DFT results

crystal, symmetry, case, functional, remark, result, experiment
La2NBi, P4/nmm, -, PBEsol, -, formation energy -1.30 eV/atom, -
Nb4Al3, P6/mmm, -, PET-OMAD-S (machine-learned potential), -, elastic constant C44 80.05 GPa; Poisson's ratio (Hill average) 0.256; longitudinal speed of sound in a polycrystal 6.367 km/s; transverse speed of sound in a polycrystal 3.644 km/s; elastic Debye temperature 474.0 K, -
WPd6Ga, P4/mmm, +2% biaxial strain in the (100) plane, TM, -, density of states within about 0.2 eV of the Fermi level 0.704 states/eV per atom, -
ScPb2TaO6, I4/m, -, PBEsol, -, calculated band gap 2.27 eV, -
MoPd7, I4/mmm, -0.75% biaxial strain in the (100) plane, PBEsol, -, calculated band gap 0.00 eV, -
Ti2Sn, P63/mmc, -, mTASK, -, density of states within about 0.2 eV of the Fermi level 0.316 states/eV per atom, -
Zr2NbRh2, Immm, on the lattice of Zr2NbCo2, PBEsol, -, density of states within about 0.2 eV of the Fermi level 0.807 states/eV per atom; shear modulus (Hill average) 52.56 GPa; Young's modulus (Hill average) 148.2 GPa; Poisson's ratio (Hill average) 0.410; longitudinal speed of sound in a polycrystal 5.948 km/s; transverse speed of sound in a polycrystal 2.325 km/s, -
B20 RuGe, P213, -0.75% uniaxial strain along [001], LDA, doubtful: the gap is so narrow that the bands may be crossed or inverted, calculated band gap 0.10 eV, "unstrained RuGe (B20 cubic, P213): band gap 0.15 eV (ceramic, electrical resistivity)"
ScAu2Sn, R-3m, -, MACE-MPA-0 (machine-learned potential), -, Poisson's ratio (Hill average) 0.441, -
TaRuPd4, F-43m, -, MS-B86bl, -, density of states within about 0.2 eV of the Fermi level 0.625 states/eV per atom; spin polarisation near the Fermi level 21.43 %; largest spin moment on one atom 1.076 μB, -
MnFe2PdCo2, P4mm, -, MACE-MPA-0 (machine-learned potential), -, lowest optical phonon at the zone centre (negative if imaginary) 103.4 cm⁻¹, -
V3Ru4Zn, R-3m, -, PET-OMat-S (machine-learned potential), -, formation energy -0.29 eV/atom, -
YAuOS, Cmme, -, GW (G₀W₀@r2SCAN), -, calculated band gap 0.90 eV, -
CoCuAuNi2, P4mm, -, TM, -, net magnetic moment 0.51 μB/atom, -
MgBePb2P4, I-4, -, HSE06, -, calculated smallest direct gap 0.993 eV; hole mass (harmonic mean over directions) 0.208 m_e, -
TiWRu3Al3, Pmm2, -, PBEsol, -, formation energy -0.28 eV/atom, -
C20H8N2S4, P21, at 4.5 GPa, rVV10, -, volume 10.0 Å³/atom, "C20H8N2S4 (P21) at ambient pressure: volume 12.16 Å³/atom (298 K, diffraction)"
HfNb2N, P4/nmm, -, HSE06, -, lowest optical phonon at the zone centre (negative if imaginary) 75.04 cm⁻¹, -
PdPt3Si4, Cm, -, PBEsol, -, volume 14.8 Å³/atom, -
C4Cl3CoO4Pb, R3, -, PET-OMAD-S+D3(BJ) (machine-learned potential), -, bulk modulus 8 GPa, -
CoPt7, I4/mmm, -0.8% biaxial strain in the (001) plane, EAM (force field), -, "energy relative to the unstrained cell 1.516 meV/atom; mean in-plane stress, positive in tension -2.107 GPa", -
CaAu3Ga, I4mm, -, MACE-MPA-0 (machine-learned potential), -, formation energy -0.52 eV/atom, -
Sc2PSe, Pmmn, -, TPSS, -, calculated band gap 0.00 eV, -
TaTiPt10, Pmmm, -, PBEsol, -, formation energy -0.58 eV/atom, -